DFT results

Formula & Space group & Case & Theory & Remark & Computed energy gap [eV] & measured \\
\hline
tetragonal LaNiAs$_2$ & P4/nmm & biaxial ε$_∥$ = -1%, (001) plane & HSE06 & - & 0.0 & - \\
hexagonal Pd$_3$Ni$_{13}$ & P$\bar{6}$m2 & at p = 2.5 GPa & HSE06 & - & 0.0 & - \\
ThSi2-type YSi$_2$ & I4$_1$/amd & biaxial ε$_∥$ = +0.5%, (110) plane & HSE06 & - & 0.0 & unstrained YSi2 (phase not stated): band gap 0 eV (metallic, no gap) \\
trigonal ordered Ga$_{0.875}$Al$_{0.125}$Te$_{0.125}$Se$_{0.875}$ & P3m1 & uniaxial strain ε = -0.5% along [1$\bar{1}$00] & HSE06+D3 & - & 1.5 & - \\
tetragonal MgSc$_2$GeN$_4$ & I$\bar{4}$2m & uniaxial strain ε = -1.5% along [100] & DD-PBE0 & - & 4.0 & - \\
ScGe2 & Cmcm & +3.38% shear strain between [100] and [001] & v2-sregTM & - & 0.0 & unstrained ScGe2 (Cmcm): band gap 0 eV (a metal, no gap) \\
hexagonal ZrMoSi & P$\bar{6}$2m & - & HSE06 & - & 0.0 & - \\
monoclinic C$_{30}$H$_{18}$ & P2$_1$/c & at p = 2 GPa & PBE0-1/3 & - & 4.2 & - \\
double perovskite Ca$_3$WO$_6$ & - & at p = 3 GPa & r²SCAN & - & 3.6 & Ca3WO6 (P21/c) at ambient pressure: band gap 3.6 eV (powder, diffuse reflectance) \\
tetragonal MgAu$_2$F$_{12}$ & P$\bar{4}$m2 & - & LDA & - & 1.3 & - \\
monoclinic ordered K$_{1.5}$Rb$_{1.5}$H$_2$F & C2 & - & PBEsol & - & 3.4 & - \\
hexagonal TaWGe & P$\bar{6}$2m & - & PBEsol & - & 0.0 & - \\
hexagonal WMo$_2$Se$_4$Te$_2$ & P$\bar{6}$m2 & - & HSE12 & - & 0.9 & - \\
Fr2TeCl6 & Fm-3m & +0.8% biaxial strain in the (110) plane & HSE06 & - & 3.6 & - \\
TiFe3Al2 & P4/mmm & - & PBEsol+SOC & - & 0.0 & - \\
trigonal ScTi$_3$Bi$_2$P$_2$ & P3m1 & P3m1-type order, 24% pairs of dissimilar atoms & HSE06 & - & 0.0 & - \\
monoclinic ordered Ba$_{0.2}$Ca$_{0.8}$Te$_{0.6}$Se$_{0.4}$ & Cm & biaxial ε$_∥$ = +1.2%, (010) plane & HSE06 & - & 2.3 & - \\
trigonal Fe$_3$Co$_3$Ni$_4$ & P3m1 & - & HSE12s & - & 0.0 & - \\
orthorhombic CAuClSe & Cmcm & biaxial ε$_∥$ = -0.5%, (010) plane & r2SCAN+rVV10 & - & 2.2 & - \\
hexagonal V$_2$InN & P6$_3$/mmc & - & HSE06 & - & 0.0 & - \\
monoclinic NbWGe$_2$Si$_2$ & C2/m & at p = 2.5 GPa & HSE06 & - & 0.0 & - \\
tetragonal AgCuCdSiTe$_4$ & I$\bar{4}$ & biaxial ε$_∥$ = -0.8%, (001) plane & HSEsol & - & 1.1 & - \\
orthorhombic SrTiNiAs$_2$ & F222 & - & r²SCAN & doubtful: the gap is so narrow that the bands may be crossed or inverted & 0.0 & - \\
tetragonal BaWO$_4$ & - & - & GLLB-SC & - & 7.4 & - \\